DFT results

formula	space group	system	method	remark	result	lab value
Ga5Al2Sb7	Imm2	Si substituting for Ga (site 1 of 3), 1 in 10	r2SCAN	doubtful	substitution energy 1.56 eV	-
WMo₂S₃Se₃	Cm	-	HSE06@PBE	-	theoretical band gap 1.21 eV	-
Mo₃Se₂S₄	-	nanosheet	AM05	-	electron affinity 4.06 eV	-
tantalum tungsten molybdenum nitride TaW₂Mo₂N₅	P3m1	neutral molybdenum vacancy (site 1 of 2), 40-atom cell, from the pure elements	PET-OMat-S (machine-learned potential)	-	formation energy -1.15 eV	-
SnGeSiN₄	P2₁/m	substitutional boron on the germanium site, 25% B	HSEsol	-	theoretical widest gap near the Fermi level 1.919 eV; theoretical gap between filled and empty levels 0.670 eV; net spin moment of the cell 1 μB; largest spin moment on one atom 0.402 μB	-
wurtzite ZnO	-	(101̄0)-oriented surface, 8.5 Å film	PBE0@PBE	-	theoretical smallest direct gap 3.365 eV	bulk ZnO (P63mc): band gap = 3.35 eV (300 K)
Pt2Mo-type MoNi₂	-	(001)-oriented surface, 15.2 Å film	PBEsol	-	mean distance to the nearest neighbour 2.509 Å; distance between the film's outermost nuclei 13.81 Å; shortest distance between two atoms 2.488 Å	-
LiGeTaO₅	Pnma	-	mBJ	-	hole mass (harmonic mean over directions) 3.247 m_e	-
rock-salt SrTe	Fm-3m	(110) surface, 11.9 Å film	PBE	-	theoretical smallest direct gap 1.460 eV	bulk SrTe (Fm-3m): smallest direct gap = 3.6 eV (optical spectroscopy)
CdO	-	(001) film, about 12 Å thick, with Mg for the outermost Cd	HSE06	-	electron affinity 4.12 eV	-
zinc-blende GaSb	F-43m	(110) surface, 6.6 Å film	revPBE	-	ionization energy 4.39 eV	ionisation energy = 4.76 eV (single crystal, (110) face, photoelectric threshold)
In2PAs	P213	(001) surface, 3.7 Å film	PBE	-	electron affinity 3.63 eV	-
H2CrO2	Cmc21	sheet, 2 layers	r2SCAN+rVV10	not the ground state	mean electron effective mass 0.62 m_e	-
Sn₂GePb	P3m1	(112̄0)-oriented surface, 6.9 Å film	LDA	-	work function 4.57 eV	-
SiGe	Imm2	As substituting for Ge (site 1 of 5), 10% As	PBE	-	theoretical widest gap near the Fermi level 0.360 eV; theoretical gap between filled and empty levels 0.000 eV	Si0.5Ge0.5 (alloy, amorphous): optical gap = 1.45 eV (film, hydrogenated a-Si,Ge:H, about 50 at.% Ge, glow discharge, Tauc plot)
hafnium zirconium oxide HfZrO₄	Pmmn	(010)-oriented surface, 3.6 Å film	PBE	-	electron affinity 2.59 eV	-